4H-SiC (P63mc); TPSS; mean electron effective mass: 0.35 electron masses [measured: electron mass = 0.4 m_e (4H, per valley with 3 valleys, used for Richardson constant on (0001))]
Sn6CO (P312); r2SCAN; density of states within about 0.2 eV of the Fermi level: 0.426 states/eV per atom
ZnSnS2, freestanding sheet; PBE (remark: doubtful); ionization potential: 6.32 eV
HfGeSi (F222); PET-OMat-S (machine-learned potential); volume: 17.1 Å³ per atom
cubic sodium monosulfide, (001) biaxial strain, ε = +1.6%; PET-OMat-S (machine-learned potential); energy relative to the unstrained cell: 2.163 meV/atom; mean in-plane stress, positive in tension: 0.886 GPa
monoclinic hafnium(IV) oxide (P21/c, No. 14), (100) biaxial strain, ε = -1.5%; GW (G₀W₀@PBE); calculated smallest direct gap: 5.565 eV [measured: unstrained HfO2 (monoclinic, P21/c): smallest direct gap = 5.61 eV (powder, 300 K, diffuse reflectance)]
PtHf3S8 (R-3m, No. 166); GLLB-SC; calculated band gap: 1.03 eV
HgCd2F6 (Immm, No. 71), (100) biaxial strain, ε = -2%; LDA (remark: doubtful); hole mass (harmonic mean over directions): 4.171 m_e
Zr2SrBaO6 (P4/mmm, No. 123); PET-OMat-S+D3(BJ) (machine-learned potential); bulk modulus: 156 GPa
BN (boron nitride) (Fmm2, No. 42); rev-vdW-DF2; lowest optical phonon at the zone centre (negative if imaginary): 743.2 cm⁻¹
CSi5 (I-4m2, No. 119); PBE (remark: doubtful); density of states within about 0.2 eV of the Fermi level: 0.053 states/eV per atom
NaHF2 (sodium acid fluoride) (R-3m, No. 166), uniaxial strain ε = -1.2% along [0001]; MACE-MPA-0 (machine-learned potential); lowest optical phonon at the zone centre (negative if imaginary): 149.6 cm⁻¹
Cd4Pb2S3Se3 (P3m1); PBEsol; formation energy: -0.47 eV per atom
Sn2CdGeO4 (Cm, No. 8); GW (G₀W₀@PBE); calculated smallest direct gap: 2.077 eV
TaSiC2 (P3m1), P3m1 order with 38% unlike pairs; TPSS; density of states within about 0.4 eV of the Fermi level: 0.305 states/eV per atom
AlIn2P2As (P3m1, No. 156), (0001) biaxial strain, ε = +1.5%; GFN1-xTB (tight binding); energy relative to the unstrained cell: 3.614 meV/atom; mean in-plane stress, positive in tension: 1.601 GPa
SrGa2HfO6 (Imm2); PBEsol; mean electron effective mass: 0.47 electron masses
Ta2SSe3 (R3m, No. 160); TPSS (remark: doubtful: it includes the strain energy of another functional's geometry); energy relative to the Pm order: 0.896 meV/atom
IrCo (P-3m1, No. 164); LDA (VWN); density of states within about 0.2 eV of the Fermi level: 1.006 states/eV per atom; mean Fermi velocity: 3.828 10⁵ m/s; spin polarisation near the Fermi level: 1.84 %; largest spin moment on one atom: 1.546 μB
NbRuO4 (Cmmm, No. 65), uniaxial strain ε = +0.8% along [100]; MACE-MPA-0 (machine-learned potential); energy relative to the unstrained cell: 0.582 meV/atom; uniaxial stress, positive in tension: 2.006 GPa
α-ditantalum carbide, (0001) biaxial strain, ε = -2%; PBEsol; density of states within about 0.2 eV of the Fermi level: 0.223 states/eV per atom; mean Fermi velocity: 4.166 10⁵ m/s; energy relative to the unstrained cell: 21.45 meV/atom; mean in-plane stress, positive in tension: -12.48 GPa
Pb2ZrBaS7 (Imma, No. 74); PBEsol; formation energy: -0.69 eV per atom
GaInSSe (P-6m2, No. 187), (0001) biaxial strain, ε = +1%; PBE+D3(BJ); lattice constant a: 3.843 Å; lattice constant c: 15.91 Å; density: 4.825 g/cm³; mean distance to the nearest neighbour: 2.519 Å; shortest distance from In to its first shell of neighbours: 2.619 Å; longest distance from In to its first shell of neighbours: 2.780 Å
HfTiO4 (hafnium titanate) (P-4m2, No. 115), same cell size and shape as HfZrO4; HSEsol; calculated band gap: 3.46 eV [measured: HfTiO4 (orthorhombic, Pbcn): optical gap = 3.42 eV (film, annealed, indirect allowed transition, XPS Hf:Ti 0.38:0.62, optical absorption)]
MgHgO2 (P3m1); MACE-MPA-0 (machine-learned potential); formation energy: -1.48 eV per atom
NaNbO3 (Amm2); PBEsol; shear modulus (Hill average): 45.65 GPa; Young's modulus (Hill average): 124.7 GPa; Poisson's ratio (Hill average): 0.366; longitudinal speed of sound in a polycrystal: 6.994 km/s; transverse speed of sound in a polycrystal: 3.219 km/s
TiSi (Cmmm); PET-OMat-S (machine-learned potential) (remark: without LO-TO splitting); highest zone-center phonon frequency: 368 cm⁻¹
antiperovskite InLu3N (Pm-3m, No. 221); PET-OMat-S (machine-learned potential); formation energy: -1.04 eV per atom
Sn4Ni4CuAg7 (Pm, No. 6), biaxially strained by +2% in the (010) plane, cell otherwise fixed; LDA; density of states within about 0.4 eV of the Fermi level: 0.474 states/eV per atom
Ni2PdFe (Pmm2, No. 25), [010]–[100] shear strain: +0.75%; PBEsol; density of states within about 0.2 eV of the Fermi level: 0.793 states/eV per atom; spin polarisation near the Fermi level: -62.65 %; largest spin moment on one atom: 3.040 μB; energy relative to the unstrained cell: 0.270 meV/atom; shear stress: 0.976 GPa
Cu2HfWO6 (R-3); PET-MAD-S 1.6 (machine-learned potential); bulk modulus: 215 GPa
TaSi5C4Ge2 (P3m1, No. 156); GFN1-xTB (tight binding); volume: 14.6 Å³ per atom